First-principles data

PET-OMat-S (machine-learned potential) gives the Zr-Os compound ZrOs (Pm-3m) (remark: without LO-TO splitting) a top zone-centre optical mode of 171 cm⁻¹.
DFT (PBEsol) predicts that zinc-blende AlP (F-43m) has a theoretical band-gap energy of 1.49 eV. Measurements on it find a band gap of 2.5 eV (4 K, excitonic edge of the indirect gap).
DFT (r2SCAN) gives Ba2MnMoO6 (I4/mmm) (remark: not the ground state) a heat of formation of -2.68 eV atom⁻¹.
DFT (PBE) predicts that Mg3B5C (Amm2) has a volume of 9.2 Å^3/atom.
DFT (LDA) predicts that Ge2SiN4 (P21/m) (+0.8% biaxial strain in the (001) plane) has a unit-cell parameter a of 7.897 Å, a cell length b of 3.029 Å, a lattice parameter c of 7.844 Å, a ρ of 4.684 g/cm^3, an avg. NN distance rNN of 1.773 Å and a shortest bond length from Ge to its first coordination sphere of 1.820 Å.
LAK gives ordered In0.875Al0.125P0.875As0.125 (Pm) a theoretical band-gap energy of 1.57 eV.
vdW-DF-cx gives AuCu3-type YPt3 a volume of 16.9 Å^3/atom. As measured, YPt3 (Pm-3m) has a volume of 16.93 Å³/atom (diffraction).
SevenNet-0+D3(BJ) (machine-learned potential) predicts that BaSbCl (Cc) (uniaxial strain ε = +1% along [010]) (remark: doubtful: it relaxed to a cell whose proportions differ from the given one's by over 8%) has a strain energy per atom of 0.079 meV per atom and a tension-positive uniaxial stress of 0.073 GPa.
DFT (PBE) predicts that ordered CdS0.25Se0.5Te0.25 (Pm) has a heat of formation of -0.56 eV atom⁻¹.
DFT (PBE) predicts that ordered In0.5Al0.5Se (Cm) (uniaxial strain ε = -2% along [100]) has a theoretical lowest direct bandgap of 1.409 eV.
WC gives NbO2 (niobium oxide) (I41/amd) (at p = 6 GPa) (remark: doubtful: it includes the strain energy of another functional's geometry) a relative enthalpy ΔH (vs. fluorite phase) of -121.8 meV per atom.
hybrid DFT (HSE06) gives Cs4Sb3Br3 (Cm) a theoretical band-gap energy of 0.00 eV.
DFT (PBE) predicts that TiW (Cmmm) (+1.2% uniaxial strain along [001]) has a unit-cell parameter a of 3.159 Å, a cell length b of 4.529 Å, a lattice parameter c of 4.541 Å, a ρ of 11.84 g/cm^3, an avg. NN distance rNN of 2.761 Å and a shortest bond length from Ti to its first coordination sphere of 2.761 Å.
DFT (LDA) predicts that LaYSc2O6 (lanthanum yttrium scandium oxide) (P-3m1) (remark: doubtful) has a mh* (harmonic average over directions) of 1.642 m_0.
DFT (PBE) predicts that Mg2ZnO3 (magnesium zinc oxide) (P-3m1) (uniaxial strain ε = +1% along [0001]) has a unit-cell parameter a of 3.022 Å, a lattice parameter c of 7.468 Å, a ρ of 4.553 g/cm^3, an avg. NN distance rNN of 2.132 Å, a shortest bond length from Zn to its first coordination sphere of 2.173 Å and a d_max from Zn to its first coordination shell of 2.173 Å.
optB88-vdW predicts that BN (P63/mmc) ((0001) in-plane biaxial strain of +3.6%) has a volume of 9.6 Å^3/atom. In experiments on unstrained BN (P63/mmc), the volume is 9.04 Å³/atom (diffraction).